Computed values

DFT (r2SCAN) predicts that cubic Pd3Zr [Pm-3m, #221] has a formation energy per atom of -0.83 eV per atom. Measurements on Pd3Zr (P63/mmc) find a formation enthalpy of -337.6 kJ/mol (powder, direct synthesis calorimetry).
PET-OMat-S (machine-learned potential) predicts that hexagonal Ga3NiRu2Zr3 [P-62m, #189] has a cell volume per atom of 16.7 Å3/atom.